DFT results

Pb3Bi(PO4)3 (#9) by RPBE → lattice constant a 10.783 Å, lattice constant b 15.225 Å, lattice constant c 9.317 Å, cell angle β 125.31 degrees
CeMoO4Cl (#7) by MS2 → lattice constant a 9.569 Å, lattice constant b 5.838 Å, lattice constant c 7.866 Å, cell angle β 90.05 degrees
211 MAX phase Ti2AlC by AM05 → lattice constant a 3.032 Å, lattice constant c 13.651 Å [expt.: a = 3.04, c = 13.6 Å (powder, XRD)]
orthorhombic CaGeO3 perovskite by BLYP → lattice constant a 5.436 Å, lattice constant b 7.616 Å, lattice constant c 5.375 Å [expt.: a = 5.27, b = 7.447, c = 5.261 Å (single crystal, 295 K, single-crystal X-ray diffraction, on the paper's own axes)]
Rh2Si (#62) by BLYP → lattice constant a 5.803 Å, lattice constant b 4.002 Å, lattice constant c 7.370 Å [expt.: a = 5.41, b = 3.93, c = 7.38 Å (X-ray diffraction, on the paper's own axes)]
L12 Fe3Pt by BEEF-vdW → lattice constant a 3.768 Å [expt.: a = 3.73 Å (L1_2, ordered, below 850 C)]
CoBr2 (P-3m1) by DFT-LDA → lattice constant a 3.535 Å, lattice constant c 5.611 Å [expt.: a = 3.728 Å (CdI2 type)]
Re2P (Pnma) by DFT (r2SCAN) → lattice constant a 5.524 Å, lattice constant b 2.945 Å, lattice constant c 10.052 Å [expt.: a = 5.54, b = 2.939, c = 10.04 Å (diffraction, on the paper's own axes)]
Fe2B2O5 (#2) by PBE+D3 (remark: D3 may have made this false) → lattice constant a 3.138 Å, lattice constant b 6.485 Å, lattice constant c 8.917 Å, cell angle α 102.80 degrees, cell angle β 88.05 degrees, cell angle γ 94.66 degrees [expt.: a = 3.231, b = 6.157, c = 9.355 Å (single crystal, single-crystal diffraction, on the paper's own axes)]
Na6Si3OS8 (#14) by vdW-DF3-opt2 → lattice constant a 6.758 Å, lattice constant b 14.287 Å, lattice constant c 17.356 Å, cell angle β 112.54 degrees
PbBrF (P4/nmm) by DFT (r2SCAN) → lattice constant a 4.177 Å, lattice constant c 7.746 Å [expt.: a = 4.18, c = 7.59 Å (PbFCl type)]
Tl3VS4 (#217) by AM05 → lattice constant a 7.526 Å [expt.: a = 7.497 Å (cubic)]
black orthorhombic CsPbI3 by BEEF-vdW → lattice constant a 9.234 Å, lattice constant b 12.803 Å, lattice constant c 8.752 Å [expt.: a = 10.434, b = 4.79, c = 17.761 Å (293 K, diffraction, on the paper's own axes)]
Heusler LiPd2Ge (Fm-3m) by AM05 → lattice constant a 5.981 Å [expt.: a = 6.008 Å (Heusler L21, 300 K, powder XRD)]
YGa2 (#191) by DFT (r2SCAN) → lattice constant a 4.177 Å, lattice constant c 4.136 Å [expt.: a = 4.211, c = 4.112 Å (diffraction)]
chalcopyrite AgGaTe2 by rev-vdW-DF2 → lattice constant a 6.370 Å, lattice constant c 12.196 Å [expt.: a = 6.301, c = 11.96 Å (chalcopyrite, 298 K)]
LaPdBi (F-43m) by rev-vdW-DF2 → lattice constant a 6.906 Å [expt.: a = 6.82 Å]
monazite-type SrSeO4 by RPBE → lattice constant a 7.070 Å, lattice constant b 7.627 Å, lattice constant c 8.923 Å, cell angle β 126.08 degrees [expt.: b = 7.34 Å (single crystal, single-crystal X-ray diffraction, on the paper's own axes)]
Pd3Si (Pnma) by HSE06+D3 → lattice constant a 5.703 Å, lattice constant b 7.467 Å, lattice constant c 5.170 Å [expt.: a = 5.735, b = 7.555, c = 5.26 Å (diffraction, on the paper's own axes)]
chalcopyrite CdSnP2 by r2SCAN+D3 → lattice constant a 5.904 Å, lattice constant c 11.537 Å [expt.: a = 5.9, c = 11.52 Å]
Ba3ZnSb2O9 (#194) by HSEsol → lattice constant a 5.800 Å, lattice constant c 14.353 Å [expt.: a = 5.854, c = 14.45 Å (diffraction)]
skutterudite IrSb3 by vdW-DF3-opt2 → lattice constant a 9.350 Å [expt.: a = 9.253 Å (skutterudite, 298 K)]
CrB-type NbB (Cmcm) by DFT (r2SCAN) → lattice constant a 3.299 Å, lattice constant b 8.744 Å, lattice constant c 3.166 Å [expt.: a = 3.296, b = 8.722, c = 3.165 Å (polycrystal, 295 K, powder X-ray diffraction, on the paper's own axes)]
L12 YPd3 (#221) by vdW-DF2 → lattice constant a 4.255 Å [expt.: a = 4.069 Å]